First-principles data

crystal; symmetry; system; experiment; functional; result
tetragonal KTlSe2; I4/mcm, no. 140; -; -; PET-MAD-S 1.6 (machine-learned potential); energy of formation -0.83 eV/atom
orthorhombic Ti2Rh5Si; Pbam, no. 55; Ta incorporated on the Ti sublattice (Ta_Ti), 12.5% Ta doping; -; hybrid DFT (HSE06); density of states within about 0.4 eV of the Fermi level 0.273 states/eV per atom
triclinic In2Ga2PAs3; P1, no. 1; -; -; hybrid DFT (HSE06); "calculated widest gap near the Fermi level 0.961 eV; calculated gap between filled and empty levels 0.961 eV"
ZnGa8Al2; Cmmm; Hg substituting for Al, 1 in 6; -; DFT (r2SCAN); substitution energy 0.33 eV
tetragonal PdNiGa; P4/nmm, no. 129; Zn incorporated on the Ga sublattice (Zn_Ga), 1 out of 8; -; DFT (r2SCAN); "lattice constant a 3.541 Å; lattice constant c 6.389 Å; mean distance from the doped site to its 9 nearest neighbours 2.511 Å; change in volume per atom -0.073 %"
trigonal MgCdZn2Te4(11-20) surface; P3m1, no. 156; 4.4 Å thick film; -; PET-MAD-S 1.6 (machine-learned potential); surface energy 0.26 J/m2
hexagonal YInO3; P63cm, no. 185; Ba incorporated on the Y sublattice (Ba_Y) (site 2 of 2), 1 out of 6; undoped YInO3 (P63cm): band gap = 3.8 eV (powder, diffuse reflectance edge); LAK; "calculated widest gap near the Fermi level 2.710 eV; calculated gap between filled and empty levels 0.000 eV"
Mg8La; -; (110) film, about 14 Å thick ({100} on the underlying cubic axes), with In for the outermost Mg; -; WC; work function 3.88 eV